First-principles data

Experimentally, Si3N4 (cubic spinel, Fd-3m) has a band gap of 4.8 eV (powder, soft X-ray absorption and emission spectroscopy). When beta-Si3N4 is calculated with GFN1-xTB (tight binding), the theoretical smallest direct gap is 5.208 eV. We ran GGA-PBE on HfSnO4 (Cmmm) (+1% equibiaxial strain in (001)) and found that its theoretical smallest direct gap is 2.065 eV. Measurements on unstrained Ta2O5 (Amm2) find a band gap of 4.0 eV (powder, diffuse reflectance). When Ta2O5 (Pmm2) (+3.6% equibiaxial strain in (001)) is calculated with GGA-PBEsol, the theoretical smallest direct gap is 2.257 eV. In the lab, SiC (cubic, F-43m) shows a smallest direct gap of 6.0 eV (300 K). We ran DFT-LDA on SiC (R-3m) and found that its theoretical smallest direct gap is 1.800 eV. When WMoTe4 (P-6m2) ((0001) plane strained biaxially by +3%, remaining dimensions unchanged) is calculated with r²SCAN, the theoretical smallest direct gap is 0.750 eV. As measured, unstrained SnSe (orthorhombic, Pnma) has a smallest direct gap of 1.2 eV (300 K). When α-SnSe ((100) plane strained biaxially by +2.4%, remaining dimensions unchanged) is calculated with GW (G0W0@PBE), the theoretical smallest direct gap is 1.213 eV. We ran PBEsol+D3 on Al2InN3 (P-3m1) (+1% equibiaxial strain in (0001)) and found that its theoretical smallest direct gap is 2.521 eV. When PbB2SnO6 (R-3) is calculated with GW (G0W0@PBE), the theoretical smallest direct gap is 5.982 eV. We ran HSE on MgZrTiO5 (Amm2) (+3% shear strain between [100] and [010]) and found that its theoretical smallest direct gap is 4.851 eV. We ran HSE on Pb3VPO8 (R3m) and found that its theoretical smallest direct gap is 4.473 eV. We ran RPBE on SiGe (P3m1) (under uniaxial strain of -1.5% in the [1-100] direction, other dimensions fixed) and found that its theoretical smallest direct gap is 0.676 eV. We ran HSE03 on ScCu3Ga2O6 (C2/m) (keeping the ScCu3In2O6 lattice) and found that its theoretical smallest direct gap is 1.973 eV. Experiment gives unstrained GaN (F-43m) a band gap of 3.28 eV. When zinc-blende GaN (F-43m) (+1.2% equibiaxial strain in (001)) is calculated with GW (G0W0@PBE), the theoretical smallest direct gap is 2.762 eV. We ran GGA-PBEsol on Ba2TiZrO6 (P4/mmm) (at 3 GPa) and found that its theoretical smallest direct gap is 2.008 eV. When LaLuAl2O6 (I-42m) (under uniaxial strain of +2% in the [110] direction, other dimensions fixed) is calculated with r²SCAN0+D4, the theoretical smallest direct gap is 6.481 eV. We ran GGA-PBEsol on SnGe2Si2 (Cm) (-3% biaxial strain in the (100) plane, other dimensions held) (remark: doubtful: the gap is so narrow that the bands may be crossed or inverted) and found that its theoretical smallest direct gap is 0.339 eV. When GeSi3O8 (C2/m) is calculated with r²SCAN, the theoretical smallest direct gap is 4.326 eV. Measurements on GaAlO3 (alloy, R-3c) find a band gap of 6.45 eV (film, XPS energy-loss onset). When β-GaAlO3 (C2/m) is calculated with GGA-PBEsol, the theoretical smallest direct gap is 3.094 eV. We ran revTPSS on CdHgZnTe3 (Imm2) and found that its theoretical smallest direct gap is 0.586 eV. We ran GGA-PBE on SnGe5Se6 (Pm) (remark: doubtful: the gap is so narrow that the bands may be crossed or inverted) and found that its theoretical smallest direct gap is 0.142 eV. When InGaAl2N4 (P-42m) is calculated with WC, the theoretical smallest direct gap is 1.837 eV. When AlBN2 (Pmm2) is calculated with HSE06@PBE, the theoretical smallest direct gap is 4.695 eV. When a free-standing 2D crystal of PdTe2 is calculated with GLLB-SC, the theoretical smallest direct gap is 2.098 eV. We ran MS2 on In3GaN4 (Pc) (remark: doubtful: the gap is so narrow that the bands may be crossed or inverted) and found that its theoretical smallest direct gap is 0.049 eV.